{"compound": "Mn2SrBa3O6", "space_group": "C2", "system": "in the unit cell of Ba3SrCu2O6", "method": "DFT (LDA)", "total magnetic moment per atom [μ_B/atom]": 0.59}
{"compound": "Ni7Zr", "space_group": "P-6m2", "method": "SCAN+rVV10", "total magnetic moment per atom [μ_B/atom]": 0.29}
{"compound": "LaMnSiN", "space_group": "P4/nmm", "method": "DFT-HSE06", "total magnetic moment per atom [μ_B/atom]": 0.69}
{"compound": "EuCuTeF", "space_group": "P4/nmm", "method": "DFT-PBEsol", "total magnetic moment per atom [μ_B/atom]": 1.75}
{"compound": "FeCo2Si", "space_group": "Fm-3m", "system": "under +3.6% shear between [001] and [110]", "experimental value": "unstrained FeCo2Si (L2_1, Fm-3m): saturation moment per atom 1.477 μB (10.2 K)", "method": "PBEsol+SOC", "total magnetic moment per atom [μ_B/atom]": 1.29}
{"compound": "Rb2MnBr4", "space_group": "Fmmm", "system": "+2% uniaxial strain along [001]", "method": "BLYP", "total magnetic moment per atom [μ_B/atom]": 0.00}
{"compound": "MnNiSb2O8", "space_group": "Cmmm", "method": "DFT-PBEsol", "total magnetic moment per atom [μ_B/atom]": 0.41}
{"compound": "Ti2CoAl5", "space_group": "P4/mmm", "method": "DFT (LDA)", "remark": "doubtful: the smearing may have much effect on the result", "total magnetic moment per atom [μ_B/atom]": 0.00}
{"compound": "NiPd2Fe3", "space_group": "Imma", "system": "under biaxial strain of +1.6% in the (001) plane, other dimensions fixed", "method": "DFT-r2SCAN", "total magnetic moment per atom [μ_B/atom]": 1.77}
{"compound": "MnSe", "space_group": "P-3m1", "method": "TPSSh", "total magnetic moment per atom [μ_B/atom]": 0.00}
{"compound": "LaV2O6", "space_group": "C2/m", "system": "+3% biaxial strain in the (010) plane", "method": "vdW-DF", "total magnetic moment per atom [μ_B/atom]": 0.11}
{"compound": "GaCoCr4S8", "space_group": "F-43m", "method": "DFT-r2SCAN", "total magnetic moment per atom [μ_B/atom]": 1.00}
{"compound": "La3CeCu2O8", "space_group": "Amm2", "method": "BEEF-vdW", "total magnetic moment per atom [μ_B/atom]": 0.01}
{"compound": "MnMg2CaSe4", "space_group": "Fmmm", "method": "SCAN+rVV10", "total magnetic moment per atom [μ_B/atom]": 0.00}
{"compound": "C4H10Br2CuN10", "space_group": "P-1", "system": "under an applied pressure of 2 GPa", "method": "r²SCAN+rVV10", "total magnetic moment per atom [μ_B/atom]": 0.04}
{"compound": "PdMnFe2", "space_group": "Fm-3m", "system": "under an applied pressure of 20 GPa", "method": "PBEsol+SOC", "total magnetic moment per atom [μ_B/atom]": 1.73}
{"compound": "ZrFe4Hf", "space_group": "F-43m", "system": "+1% [001] uniaxial strain", "method": "GAM", "total magnetic moment per atom [μ_B/atom]": 1.21}
{"compound": "MnMgO3", "space_group": "Cmcm", "method": "DFT-r2SCAN", "remark": "not the ground state", "total magnetic moment per atom [μ_B/atom]": 0.60}
{"compound": "IrGdCa2", "space_group": "Cmcm", "method": "r²SCAN+SOC", "total magnetic moment per atom [μ_B/atom]": 1.85}
{"compound": "MnLaSb2", "space_group": "P4/nmm", "method": "DFT-PBEsol", "total magnetic moment per atom [μ_B/atom]": 0.00}
{"compound": "Heusler SnCo2Mn", "system": "under uniaxial strain of +3% in the [110] direction, other dimensions fixed", "experimental value": "unstrained SnCo2Mn (Fm-3m): saturation moment per atom 1.225 μB (polycrystal, 4.2 K, magnetisation at 70 kOe)", "method": "DFT-PBEsol", "total magnetic moment per atom [μ_B/atom]": 1.26}
{"compound": "Cu5Ru4Co3", "space_group": "P3m1", "method": "TM", "total magnetic moment per atom [μ_B/atom]": 0.47}
{"compound": "CeIrAl4Sn2", "space_group": "P4/mmm", "method": "PBEsol+SOC", "total magnetic moment per atom [μ_B/atom]": 0.11}
{"compound": "Cu2Co", "space_group": "P-3m1", "method": "DFT (LDA)", "total magnetic moment per atom [μ_B/atom]": 0.52}